{"compound": "tetragonal KRbNaHoF6", "space_group": "P4/nmm, tetragonal", "method": "B3LYP", "magnetic moment [μ_B/atom]": 0.40}
{"compound": "rhombohedral CrHgO2", "space_group": "R-3m, rhombohedral", "system": "↑↑ spin arrangement", "method": "r2SCAN meta-GGA", "average volume per atom [Å^3/atom]": 13.3}
{"compound": "C4H10N2O4", "space_group": "Pccn", "method": "r²SCAN+D3(BJ)", "first-shell O bond distance (max.) [Å]": 1.267}
{"compound": "MgHg2ZnTe4", "space_group": "R3m", "method": "SCAN+rVV10", "average volume per atom [Å^3/atom]": 32.1}
{"compound": "hexagonal Pt2Al3", "space_group": "P63/mmc, hexagonal", "system": "at 9 GPa", "method": "M06-SX", "density of states within about 0.2 eV of the Fermi energy [states/eV per atom]": 0.299}
{"compound": "wurtzite mercury(II) telluride", "method": "r2SCAN meta-GGA", "remark": "without LO-TO splitting", "top zone-centre optical mode [cm⁻¹]": 134, "measured": "HgTe (zinc blende, F-43m): highest zone-centre phonon 116 cm⁻¹ (film, 1.5 K, resonant Raman scattering)"}
{"compound": "Sc3O", "space_group": "P6322", "system": "+1.5% biaxial strain in the (0001) plane", "method": "rSCAN", "density of states within about 0.2 eV of the Fermi energy [states/eV per atom]": 1.256}
{"compound": "Zn2Hg2S3Te", "space_group": "Pmmm", "method": "SevenNet-l3i5 (machine-learned potential)", "remark": "without LO-TO splitting", "top zone-centre optical mode [cm⁻¹]": 236}
{"compound": "RbKNaP", "space_group": "P63mc", "method": "r2SCAN meta-GGA", "reciprocal of the direction-averaged inverse hole effective mass [mₑ]": 1.118, "median optical excitation energy [eV]": 3.391}
{"compound": "Mg2Ge2P3As", "space_group": "C2", "method": "MN15-L", "reciprocal of the direction-averaged inverse hole effective mass [mₑ]": 0.334}
{"compound": "hexagonal Ti4AuAsO2", "space_group": "P-6m2, hexagonal", "method": "r2SCAN meta-GGA", "ΔE_f [eV per atom]": -1.60}
{"compound": "Nb2VPt", "space_group": "P42/mmc", "system": "spins ferromagnetic", "method": "HSE06 hybrid DFT", "remark": "doubtful", "average volume per atom [Å^3/atom]": 16.2}
{"compound": "CsYHgSe3", "space_group": "Cmcm", "system": "-0.75% uniaxial strain along [010]", "method": "HSE06 hybrid DFT", "lattice parameter a [Å]": 4.280, "unit-cell edge length b [Å]": 16.15, "c lattice constant [Å]": 11.11, "ρ_calc [g/cm3]": 5.704, "nearest-neighbor distance averaged over all atoms [Å]": 2.848, "shortest Cs–X distance (X in the first shell) [Å]": 3.663, "measured": "CsYHgSe3 (Cmcm): a = 4.223, b = 15.839, c = 10.997 Å (153 K, diffraction, on the paper's own axes); unstrained CsYHgSe3 (orthorhombic, Cmcm): density 5.954 g/cm³ (single crystal, 153 K, calculated from X-ray cell)"}
{"compound": "orthorhombic Ni5Cu7", "space_group": "Cmmm, orthorhombic", "method": "DFT-LDA", "density of states within about 0.4 eV of the Fermi energy [states/eV per atom]": 0.971, "spin polarization ratio near the Fermi energy [%]": -13.59, "largest single-site spin moment (m_max) [Bohr magnetons]": 0.196}
{"compound": "rhombohedral Ni4ZnO8", "space_group": "R-3m, rhombohedral", "method": "DFT (PBEsol)", "average volume per atom [Å^3/atom]": 10.4}
{"compound": "VMnFeMg", "space_group": "F-43m", "method": "WC", "remark": "doubtful", "density of states within about 0.2 eV of the Fermi energy [states/eV per atom]": 0.884, "average v_F [10⁵ m/s]": 2.017, "spin polarization ratio near the Fermi energy [%]": -81.18, "largest single-site spin moment (m_max) [Bohr magnetons]": 1.835}
{"compound": "tetragonal CeNiAs2", "space_group": "P4/nmm, tetragonal", "method": "PET-OMat-S (machine-learned potential)", "single-crystal elastic constant C44 [GPa]": 66.15, "Poisson's ratio ν_H in the Hill approximation": 0.268, "polycrystalline longitudinal elastic wave velocity v_l [km/s]": 4.640, "polycrystalline shear wave velocity [km/s]": 2.611, "Debye characteristic temperature from elastic data [K]": 324.2}
{"compound": "triclinic CuWO4", "space_group": "P-1", "system": "-1.2% biaxial strain in the (001) plane", "method": "PET-OMat-S (machine-learned potential)", "E_strain [meV/atom]": 2.109, "half-trace of the in-plane stress tensor (compression negative) [GPa]": -2.457}
{"compound": "orthorhombic PbMgSn2S4", "space_group": "Cmmm, orthorhombic", "method": "DFT-LDA", "average volume per atom [Å^3/atom]": 22.5}
{"compound": "hexagonal chromium titanium aluminium carbide", "space_group": "P63/mmc, hexagonal", "method": "HSEsol", "magnetic moment [μ_B/atom]": 0.76}
{"compound": "tetragonal InGaAsSb", "space_group": "P4/mmm, tetragonal", "method": "optB88-vdW", "density of states within about 0.2 eV of the Fermi energy [states/eV per atom]": 0.626, "average v_F [10⁵ m/s]": 7.615}
{"compound": "Tb2O2S", "space_group": "I4/mmm", "method": "PBE0", "computed band gap [eV]": 3.99}
{"compound": "trigonal WPbS2Se2", "space_group": "P3m1, trigonal", "method": "rev-vdW-DF2", "density of states within about 0.2 eV of the Fermi energy [states/eV per atom]": 0.381}
{"compound": "cubic silicon(IV) fluoride", "space_group": "I-43m, cubic", "method": "HSE06+D3", "remark": "doubtful: two programs disagree under rVV10", "average volume per atom [Å^3/atom]": 16.0, "measured": "volume 15.83 Å³/atom (diffraction)"}
{"compound": "Sc6Mn3AlGa2C3", "space_group": "C2/m", "system": "-0.8% uniaxial strain along [100]", "method": "MACE-MPA-0 (machine-learned potential)", "E_strain [meV/atom]": 0.410, "stress along the uniaxial loading direction (positive for tension) [GPa]": -1.083}
{"compound": "Se", "space_group": "C2/c", "system": "at 2 GPa", "method": "r²SCAN+D3(BJ)", "average electron effective mass [mₑ]": 0.27}
{"compound": "Li8TeSe3O16", "space_group": "P2", "method": "r2SCAN meta-GGA", "ΔE_f [eV per atom]": -1.52}
{"compound": "pyrochlore calcium pyrotantalate", "system": "-2% equibiaxial strain in (001)", "method": "PET-OMAD-S (machine-learned potential)", "average volume per atom [Å^3/atom]": 12.5, "measured": "unstrained Ca2Ta2O7 (Fd-3m): volume 12.67 Å³/atom (diffraction)"}
{"compound": "tetragonal Sr2PdLi", "space_group": "P4/mmm, tetragonal", "method": "DFT (PBEsol)", "density of states within about 0.2 eV of the Fermi energy [states/eV per atom]": 0.716, "average v_F [10⁵ m/s]": 4.553}
{"compound": "trigonal Ni2Cu", "space_group": "P-3m1, trigonal", "method": "DFT (PBEsol)", "orbital magnetic moment μ_L of the most magnetic species [Bohr magnetons]": 0.039}
{"compound": "Cu2ZnSnS4", "space_group": "I-42m", "method": "DFT (PBEsol)", "average volume per atom [Å^3/atom]": 19.4, "measured": "Cu2ZnSnS4 (I-4): volume 20.02 Å³/atom (293 K, diffraction)"}
{"compound": "cubic zinc nitride fluoride", "space_group": "Fd-3m, cubic", "method": "HSE06 hybrid DFT", "remark": "doubtful: it includes the strain energy of another functional's geometry", "ΔE_f [eV per atom]": -0.75}